SnMnNa₂S₄ in I-4, #82 was studied in DFT (LDA), where its maximum local spin moment equals 4.058 μB.
GaIn₂Sr₆Si₃ in C2, #5 was studied in MACE-MPA-0 (machine-learned potential), where its G_VRH equals 21.84 GPa, its E_Hill equals 54.14 GPa, its Γ-point frequency of the computational cell's topmost phonon branch equals 210.8 cm^-1, its excess enthalpy over a mechanical mixture of Amm2 Sr₂InSi and Amm2 Sr₂GaSi equals 2.455 meV per atom, its Poisson's ratio νH in the Hill approximation equals 0.240 and its longitudinal sound speed in the polycrystalline material equals 3.978 km/s.
Within LDA (VWN), PbAlMn in I4mm, #107 is found to have a density of states N(E) averaged over approximately EF ± 0.2 eV of 0.752 states/eV per atom, a ⟨vF⟩ of 3.956 10⁵ m/s, a degree of spin polarisation around EF of -41.07 % and a maximum local spin moment of 2.874 μB.
Within DFT-PBEsol, Li5InO4 in P2/m (remark: without LO-TO splitting) is found to have a highest Γ-point phonon frequency of 613 cm^-1.
ZrCs₂Br₅I in I4mm, #107 (+1.6% (100) biaxial strain) was studied in DFT (r2SCAN) (remark: without LO-TO splitting), where its highest Γ-point phonon frequency equals 225 cm^-1.
Within HSE03, InNbTaC in P-6m2, #187 is found to have a density of states N(E) averaged over approximately EF ± 0.2 eV of 0.362 states/eV per atom.
ZnPd₂Ba in R-3m, #166 was studied in DFT (r2SCAN) (remark: doubtful), where its Drude plasma energy ħω_p along the c axis equals 3.265 eV.
LaZn2GaAl in Imm2 was studied in DFT (r2SCAN), where its cell volume per atom equals 19.6 A^3/atom.
Within DFT (LDA), Ba₂BN₂Cl in R-3m, #166 (remark: without LO-TO splitting) is found to have a highest Γ-point phonon frequency of 1761 cm^-1.
MgBaGe in P4/nmm, #129 was studied in DFT-PBEsol, where its density of states N(E) averaged over approximately EF ± 0.4 eV equals 0.188 states/eV per atom.
Within DFT-PBEsol, silver indium ditelluride (AgInTe₂) in R3m, #160 is found to have a cell volume per atom of 33.1 A^3/atom. As measured, AgInTe2 (I-42d) has a volume of 33.02 Å³/atom (diffraction).
Ca₂SiTe₄ in I-42m, #121 was studied in DFT (r2SCAN), where its average ε∞ equals 4.658 and its polarization-averaged long-wavelength refractive index equals 2.158.
Within DFT (r2SCAN), WNbSe₂Te₂ in P-6m2, #187 (remark: doubtful: it includes the strain energy of another functional's geometry) is found to have a formation energy of -0.47 eV atom⁻¹.
PdMn₇ in Im-3m, #229 was studied in DFT (LDA), where its magnetization M equals 3.17 μ_B/atom.
strontium dioxide (SrO₂) in Cmcm, #63 (uniaxial [100] strain of -1%) was studied in DFT (r2SCAN) (remark: without LO-TO splitting), where its highest Γ-point phonon frequency equals 887 cm^-1. In experiments on unstrained SrO2 (I4/mmm), the highest zone-centre phonon is 865 cm⁻¹ (powder, Raman).
In₂Ni₆N in Fm-3m, #225 was studied in r²SCAN+SOC, where its computed electronic band gap equals 0.00 eV.
Within Stillinger-Weber (force field), HgCd₂STe₂ in Imm2, #44 is found to have a G_VRH of 21.04 GPa, an E_Hill of 55.09 GPa, a Poisson's ratio νH in the Hill approximation of 0.309, a longitudinal sound speed in the polycrystalline material of 3.442 km/s, an isotropic aggregate VS of 1.810 km/s and a ΘD (elastic) of 192.4 K.
Within AM05, θ-MnN in I4/mmm (-3% uniaxial strain along [110]) is found to have a magnetization M of 0.00 μ_B/atom.
Within PET-OMat-S+D3(BJ) (machine-learned potential), NaGeP in P3m1, #156 is found to have a formation energy of -0.31 eV atom⁻¹.
aluminum orthoniobate (AlNbO₄) in I-4m2, #119 was studied in LAK, where its cell volume per atom equals 11.8 A^3/atom.
Within rVV10, antimony(III) bromide (SbBr₃) in P-1, #2 (pressurized to 3 GPa) is found to have a lattice constant a of 6.462 angstrom, a b lattice parameter of 6.760 angstrom, a c lattice constant of 6.761 angstrom, a ρ of 5.000 g/cm³, an average nearest-neighbor distance ⟨dNN⟩ of 2.827 angstrom and a d_min(Br–first shell) of 2.824 angstrom. When SbBr3 (phase not stated) at ambient pressure is measured, the density is 4.35 g/cm³ (298 K).
GaIrRuMg in F-43m, #216 was studied in DFT-PBEsol, where its ΘD (elastic) equals 378.1 K.
Within DFT (r2SCAN), Ba4CaTe5 in R-3m is found to have a cell volume per atom of 41.6 A^3/atom.
Within PET-MAD-S 1.6 (machine-learned potential), BaGa2S2Te2 in Cccm is found to have a formation energy of -1.17 eV atom⁻¹.